In experiments on InN (P63mc), the volume is 15.39 Å³/atom (diffraction). GGA-PBEsol gives wurtzite InN (space group P63mc) an atomic volume of 15 Å3/atom. SevenNet-0 (machine-learned potential) predicts that orthorhombic As2Ga3InP2 (space group Fmm2) has an atomic volume of 23 Å3/atom. GGA-PBE predicts that tetragonal O12Sn3Sr4Zr (space group P4/m) has an atomic volume of 14 Å3/atom. GGA-PBEsol predicts that tetragonal In6La (space group P4/nbm) has an atomic volume of 26 Å3/atom. GGA-PBEsol gives monoclinic NbSi4Ti (space group P2_1/m) an atomic volume of 14 Å3/atom. PET-OMAD-S (machine-learned potential) gives orthorhombic titanium monosilicide (TiSi) (space group Cmmm) an atomic volume of 14 Å3/atom. As measured, Cl2Hg3O2 (P21/c) has a volume of 19.73 Å³/atom (diffraction). GGA-PBE gives monoclinic Cl2Hg3O2 (space group P2_1/c) an atomic volume of 21 Å3/atom. r²SCAN predicts that monoclinic AlAs3GaIn4P3 (space group Cm) has an atomic volume of 25 Å3/atom. GGA-PBEsol predicts that hexagonal HfMoN2 (space group P-6m2) has an atomic volume of 11 Å3/atom. LDA predicts that tetragonal ordered InSb0.5As0.5 (space group P-4m2) has an atomic volume of 31 Å3/atom. GGA-PBEsol gives monoclinic ordered In0.8Ga0.2As (space group Cm) an atomic volume of 27 Å3/atom. GGA-PBE gives tetragonal GeO8SiZr2 (space group I-4) an atomic volume of 11 Å3/atom. r²SCAN gives CaPd2As2 (space group I4/mmm) an atomic volume of 19 Å3/atom. GGA-PBEsol gives cubic Ca4Cl5F3 (space group P-43m) an atomic volume of 21 Å3/atom. When YF3 (Pnma) is measured, the volume is 11.96 Å³/atom (diffraction). GGA-PBEsol predicts that cubic yttrium fluoride (YF3) (space group Pm-3m) has an atomic volume of 20 Å3/atom. PET-OMAD-S+D3(BJ) (machine-learned potential) gives rhombohedral Hg5SSe2Te2 (space group R3m) an atomic volume of 29 Å3/atom.